C₂H₁₀N₂OSe₃W in P2₁/c, No. 14 was studied in PET-OMat-S+D3(BJ) (machine-learned potential) (remark: doubtful: it relaxed to a cell whose proportions differ from the given one's by over 8%), where its lowest Γ-point phonon frequency excluding acoustic modes (imaginary reported as negative) equals 31.94 cm^-1. Within SevenNet-l3i5 (machine-learned potential), IrCo6Pt5 in Cmmm is found to have a G_VRH of 84.19 GPa, an E_VRH of 223.1 GPa, a Poisson's ratio (Voigt–Reuss–Hill average) of 0.325, a polycrystalline longitudinal sound velocity of 4.547 km s⁻¹, a polycrystalline shear wave velocity of 2.316 km s⁻¹ and a ΘD (elastic) of 325.2 K. ZnGaAsS in R3m (+1.6% biaxial strain in the (0001) plane) was studied in r²SCANh, where its calculated direct band gap equals 1.874 eV. Within HSE06, LiNbOsSn in F4̄3m, No. 216 is found to have a heat of formation of -0.46 eV/atom. AuAgO₂ in R3̄m, No. 166 was studied in SevenNet-l3i5 (machine-learned potential), where its lowest Γ-point phonon frequency excluding acoustic modes (imaginary reported as negative) equals 75.21 cm^-1. MoSn2S4Se2 in C2/m was studied in r²SCAN+rVV10, where its electronic density of states near the Fermi level (within about 0.2 eV) equals 0.191 states/eV per atom, its spin polarization near EF equals 66.16 % and its largest atomic spin magnetic moment equals 1.645 Bohr magnetons. Within HISS, Ta₅WV₄ in P4/mmm, No. 123 is found to have a calculated energy band gap of 0.00 eV. Within r2SCAN, MoRh6Sn in P4/mmm (+2% biaxial strain in the (001) plane) is found to have a cell volume per atom of 14.9 Å³/atom. W2TiMoS8 in P3m1 (-1.6% biaxial strain in the (0001) plane) was studied in BEEF-vdW, where its calculated energy band gap equals 0.00 eV. Within r2SCAN, Ca2Cu2ZnO2S2 in I4/mmm (+3% biaxial strain in the (100) plane) is found to have a calculated energy band gap of 1.12 eV. CO₂-III in Cmce, No. 64 (under 2 GPa) was studied in DD-r²SCANH, where its calculated direct band gap equals 12.46 eV. Within PET-OMat-S (machine-learned potential), Ag3Zn8 in C2/m is found to have a cell volume per atom of 15.6 Å³/atom. Within GLLB-SC, α′-Ga₂S₃ in Cc, No. 9 is found to have a calculated energy band gap of 3.43 eV. In experiments on it, the band gap is 3.2 eV. Within v2-sregTM, ZrNb₃Si₂ in Fmm2, No. 42 (ε_biax = +2% in the (010) plane) is found to have an electronic density of states near the Fermi level (within about 0.2 eV) of 0.685 states/eV per atom. CoCuO₄ in I4₁md, No. 109 (under 12 GPa) was studied in HSE06, where its calculated energy band gap equals 0.00 eV. TiSn₃S₆Se₂ in C2, No. 5 (under 1 GPa) was studied in r2SCAN, where its cell parameter a equals 12.53 Å, its unit-cell parameter b equals 7.340 Å, its lattice parameter c equals 7.333 Å, its calculated density equals 4.491 g/cm^3, its average nearest-neighbour interatomic distance equals 2.513 Å and its minimum distance from S to its nearest neighbors equals 2.388 Å. Within HSE06, Na₂CdBr₄ in Cmmm, No. 65 (-2.25% axial strain in the [001] direction) is found to have an effective mass of electrons of 0.37 mₑ. Pb₂SnZnTe₄ in P4/mmm, No. 123 (under 8 GPa) was studied in HSE06, where its electronic density of states near the Fermi level (within about 0.2 eV) equals 0.117 states/eV per atom. Within HSE06, CuGePS in R3m, No. 160 (+4.5% [0001]/[11̄00] shear strain) (remark: doubtful) is found to have a calculated energy band gap of 0.61 eV. Al₆N₅As in R3, No. 146 was studied in SevenNet-l3i5 (machine-learned potential), where its bulk modulus B0 equals 159 GPa. C₁₀H₁₂P₂O₄ in P1̄, No. 2 (under 0.5 GPa) was studied in r2SCAN, where its calculated energy band gap equals 3.88 eV. Within HSE06, V₂GaC MAX phase (+0.5% axial strain in the [11̄00] direction) is found to have a calculated energy band gap of 0.00 eV. Within GFN1-xTB (tight binding), Ga₂Al₂NP₃ in Cm, No. 8 (ε_biax = +2% in the (100) plane) is found to have a total energy per atom referenced to zero strain of 7.533 meV atom⁻¹ and a direction-averaged in-plane stress σip (positive for tension) of 2.994 GPa. Within r2SCAN, Sr₄AuZn₃ in Pmm2, No. 25 (ε_biax = -1% in the (001) plane) is found to have a cell parameter a of 4.528 Å, a unit-cell parameter b of 4.533 Å, a lattice parameter c of 11.93 Å, a calculated density of 5.042 g/cm^3, an average nearest-neighbour interatomic distance of 2.975 Å and a minimum distance from Au to its nearest neighbors of 2.686 Å. LiRuO3 in P21/m was studied in TPSS (remark: doubtful: it includes the strain energy of another functional's geometry), where its heat of formation equals -1.24 eV/atom. Al2Mo5 in R-3m was studied in PBEsol, where its reflectance (589 nm) equals 56.41 %, its index of refraction n for 589 nm light equals 4.073, its optical constant k at λ = 589 nm equals 3.412, its index of refraction n for 193 nm light equals 1.156 and its optical constant k at λ = 193 nm equals 2.407. BaSrCa₂P₂O in I4mm, No. 107 was studied in PBEsol+D3, where its heat of formation equals -1.89 eV/atom. Pb2Ti4O9F2 in C2/m (-2% biaxial strain in the (010) plane) was studied in r2SCAN, where its longest O–neighbour distance in the first coordination sphere equals 2.035 Å and its ε⊥ (normal to the (010) plane) equals 1.426 %. langasite-type La₃Ga₅SnO₁₄ (ε_biax = -1% in the (0001) plane) was studied in HSE06, where its calculated direct band gap equals 5.342 eV, its total energy per atom referenced to zero strain equals 2.606 meV atom⁻¹ and its direction-averaged in-plane stress σip (positive for tension) equals -2.188 GPa. Measurements on unstrained La3Ga5SnO14 (P321) find a band gap of 4.6 eV (UV-vis absorption edge). Within r²SCAN+rVV10, TaPt₃Se₈ in C2/m, No. 12 is found to have a cell volume per atom of 22.3 Å³/atom. Within r2SCAN, Nb₂VC in P6₃/mmc, No. 194 is found to have an electronic density of states near the Fermi level (within about 0.2 eV) of 0.604 states/eV per atom, a spin polarization near EF of 30.38 % and a largest atomic spin magnetic moment of 1.820 Bohr magnetons. Within r²SCAN+D3(BJ), Bi₂Si₃S₉ in P6₃/m, No. 176 is found to have a heat of formation of -0.58 eV/atom.